| Crystal | Symmetry | Case | Functional | Result | experiment |
|---|---|---|---|---|---|
| AgRhS<sub>2</sub>O<sub>8</sub> | C2/m, #12 | - | r2SCAN+rVV10 | cell volume per atom 12.1 Å^3/atom | - |
| H-lanthanum borate | P2<sub>1</sub>/m, #11 | - | r2SCAN meta-GGA | G 45 GPa; E-modulus 119 GPa | - |
| CaCu6As4 | I4/mmm | - | r2SCAN meta-GGA | ΔH<sub>f</sub> -0.26 eV atom⁻¹ | - |
| 1T-MnLi<sub>2</sub>O<sub>2</sub> | - | - | r2SCAN+U | cell volume per atom 9.2 Å^3/atom | volume 9.38 Å³/atom (diffraction) |
| RuMg<sub>3</sub>O<sub>6</sub> | R-3, #148 | - | r2SCAN meta-GGA | bulk modulus B<sub>0</sub> 143 GPa | - |
| ThNiIn | P-62m | - | r2SCAN+rVV10 | cell volume per atom 21.1 Å^3/atom | - |
| Fe11Ti5O24 | P1 | - | the RPA on the spins' coupling (on r2SCAN+U's orbitals) | E<sub>AFM</sub> − E<sub>FM</sub> (RPA) -95 meV per magnetic atom | - |
| GaCoMg | Cmcm, #63 | (001) surface plane | r2SCAN meta-GGA | work function 3.28 eV | - |
| La3SiTe2 | Fddd | - | r2SCAN+rVV10 | magnetic moment 0.00 μB per atom | - |
| Rh<sub>5</sub>BaAs<sub>3</sub> | Cmcm, #63 | (113) surface plane | r2SCAN meta-GGA | surface energy σ 1.24 J/m2 | - |
| Mn9Co4Ga11 | C2/m | - | r2SCAN meta-GGA | bulk modulus B<sub>0</sub> 102 GPa | - |
| Fe<sub>4</sub>ThB | P6/mmm, #191 | (20-21) surface plane | r2SCAN meta-GGA | surface energy σ 2.21 J/m2 | - |